SrMn2F6 in P-31m, (10-11) surface, 3.5 Å film by hybrid DFT (HSE06) (remark: doubtful: the result may have an error that comes from the set-up or the analysis) → largest spin moment on one atom 4.353 μB
CsFeGaF6(11-20) surface in P312, No. 149, film thickness 10.8 Å by hybrid DFT (HSE06) → largest spin moment on one atom 3.617 μB
Ca2CuF8(100) surface in C2/m, No. 12, film thickness 8.9 Å by PBEsol+D3(BJ) → largest spin moment on one atom 0.484 μB
Sr2Mn2SnO8(110) surface in C2/m, No. 12, film thickness 5.2 Å by DFT (PBEsol) (remark: doubtful: the result may have an error that comes from the set-up or the analysis) → largest spin moment on one atom 2.263 μB
LiCoPO4 in C2/c, No. 15 by GAM → largest spin moment on one atom 2.639 μB; vs experimental value: LiCoPO4 (olivine, orthorhombic, Pnma): ordered moment = 3.54 μB (single crystal, for Co, 2 K, single-crystal neutron diffraction)
WCoPt2(100) surface in I4/mmm, No. 139, film thickness 5.7 Å by hybrid DFT (HSE06) → largest spin moment on one atom 2.085 μB
CdNiF4, (010) film, about 10 Å thick ({110} on the underlying tetragonal axes) by HSEsol → largest spin moment on one atom 1.790 μB
post-perovskite NaZnF3 in Cmcm, No. 63, neutral F vacancy (site 1 of 2), 30-atom supercell by PBEsol+D3(BJ) → largest spin moment on one atom 0.120 μB
Pd2Ni in Immm, (001) surface, 12.2 Å film by HISS (remark: doubtful: the cells may be in different spin or electronic states, so their differences needn't come from the stated change) → largest spin moment on one atom 1.618 μB
hexagonal Gd2O3 in P-3m1, No. 164 by BEEF-vdW → largest spin moment on one atom 6.756 μB
Ni2Mn3O8 in C2/m by DFT (LDA) → largest spin moment on one atom 2.810 μB
Ba5Sb4 in P21/c, No. 14, Pb substitutional on Sb (7-fold site), sublattice concentration 1/16 by hybrid DFT (HSE06) (remark: doubtful: differences from other cells or methods may come from unequal k-meshes, smearings or other settings) → largest spin moment on one atom 0.409 μB
SrRh2O6(11-20) surface in P-31m, No. 162, film thickness 10.4 Å by hybrid DFT (HSE06) (remark: doubtful: the cells may be in different spin or electronic states, so their differences needn't come from the stated change) → largest spin moment on one atom 0.713 μB
rhombohedral NdOF(0001) surface, film thickness 6.5 Å by HISS → largest spin moment on one atom 2.899 μB
CaMnCl4 in P2/m, No. 10, atomically thin sheet, 1-layer by DFT (r2SCAN) → largest spin moment on one atom 4.580 μB
CuMnZrS4 in Imma by HISS → largest spin moment on one atom 4.261 μB
CaMgS2, (001) slab, ~8 Å thick, indexed on the ordered crystal's axes, outermost Mg replaced by Mn by DFT (r2SCAN) → largest spin moment on one atom 4.411 μB
NaLiMn2Cl6 in R3 by SCAN → largest spin moment on one atom 4.518 μB
Fe4RhNi3 in Pmma, neutral Rh-on-Ni antisite (site 3 of 3), 32-atom cell by BEEF-vdW → largest spin moment on one atom 2.816 μB
tetragonal Ba2CoSi2O7 by DFT (r2SCAN) → largest spin moment on one atom 2.569 μB
FeNb2S6 in C2/m by hybrid DFT (HSE06) → largest spin moment on one atom 2.484 μB
MnS2O6F2 in P-3, No. 147, neutral F vacancy, 33-atom supercell by DFT (r2SCAN) (remark: doubtful: the result may have an error that comes from the set-up or the analysis) → largest spin moment on one atom 4.233 μB
MnCl4 in P2/c by DFT (LDA) → largest spin moment on one atom 2.920 μB
CuAsF5 in C2/c, No. 15, atomically thin sheet, 2-layer-thick film by HSEsol (remark: not the ground state) → largest spin moment on one atom 0.822 μB
NiC2N2Se2 in C2/m, No. 12 by DFT (LDA) → largest spin moment on one atom 1.020 μB
Fe4Pd4Ni5, (100) slab, ~9 Å thick, indexed on the ordered crystal's axes, outermost Fe replaced by Pt by hybrid DFT (HSE06) → largest spin moment on one atom 3.590 μB
KCoCl3, (10-10) film, about 12 Å thick (on the ordered crystal's own axes), with Cs for the outermost K by DFT (r2SCAN) → largest spin moment on one atom 2.610 μB
ordered CrTeBr0.5I0.5 in Pmm2, No. 25 by HISS → largest spin moment on one atom 3.378 μB
K3HWOS4 in Pmn21, No. 31, I substitutional on S (site 2 of 3), sublattice concentration 1/16 by hybrid DFT (HSE06) (remark: doubtful: two programs disagree under PBEsol) → largest spin moment on one atom 0.305 μB
SrRuAlO6(11-20) surface in P312, No. 149, film thickness 10.0 Å by HSEsol → largest spin moment on one atom 1.052 μB
ZrMoO4 in I41/amd, (110) surface, 3.5 Å film by hybrid DFT (HSE06) → largest spin moment on one atom 1.252 μB
delafossite AgInO2 in R-3m, No. 166, Sb substitutional on Ag, sublattice concentration 1/7 by r2SCAN+D3(BJ)-ATM (remark: doubtful: differences from other cells or methods may come from unequal k-meshes, smearings or other settings) → largest spin moment on one atom 0.303 μB